Simulation summary

cubic KTaO3 (No. 221) | DFT (PBEsol) | mean atomic volume: 12.7 Å³ per atom [experiment: volume 12.69 Å³/atom (298 K, diffraction)]
tetragonal TiPd2 (No. 139), [100] axis strained uniaxially by +3% | DFT (PBEsol) | mean atomic volume: 14.8 Å³ per atom
monoclinic WCu2Al8 (No. 12) | DFT (r2SCAN) | mean atomic volume: 14.7 Å³ per atom
hexagonal YScCO (No. 186) | DFT (PBEsol) | mean atomic volume: 15.1 Å³ per atom
tetragonal Ta8Co (No. 139) | DFT (r2SCAN) | mean atomic volume: 17.1 Å³ per atom
tetragonal Cs2HfF4I2 (No. 139) | DFT (r2SCAN) | mean atomic volume: 33.7 Å³ per atom
monoclinic GeSi5 (No. 13) | Tersoff (force field) | mean atomic volume: 20.4 Å³ per atom
orthorhombic ZrRhPdCo (No. 47) | DFT (r2SCAN) | mean atomic volume: 15.1 Å³ per atom
rhombohedral ZnGaAsS (No. 160), (0001) plane strained biaxially by +1.6% | DFT (r2SCAN) | mean atomic volume: 21.8 Å³ per atom
orthorhombic Rh3Au (No. 65) | DFT (PBEsol) | mean atomic volume: 14.3 Å³ per atom
B1-MoN (No. 225) | optB86b-vdW | mean atomic volume: 10.1 Å³ per atom [experiment: MoN (P63mc): volume 10.01 Å³/atom (diffraction)]
orthorhombic V6Cu3Ag (No. 38), (100) plane strained biaxially by +2% | SevenNet-0 (machine-learned potential) (remark: doubtful: it relaxed to a cell whose proportions differ from the given one's by over 8%) | mean atomic volume: 13.8 Å³ per atom